crystal & symmetry & system & observed & theory & remark & result \\
\hline
AlB2-type MnB2 & - & -0.75% uniaxial strain along [1-100] & unstrained MnB2 (P6/mmm): volume = 7.92 Å³/atom (diffraction) & GGA-PBEsol & - & volume 7.4 Å³ per atom \\
MgYPdAu & F-43m & - & - & GGA-PBEsol & - & elastic constant C44 20.48 GPa; Poisson's ratio (Hill average) 0.399; longitudinal speed of sound in a polycrystal 3.734 km/s; transverse speed of sound in a polycrystal 1.532 km/s; elastic Debye temperature 192.7 K \\
rhombohedral Au2In3Sn & R3m & - & - & r²SCAN & - & formation energy -0.25 eV per atom \\
hexagonal MnCoGe & - & - & - & HISS & without LO-TO splitting & highest zone-center phonon 258 cm⁻¹ \\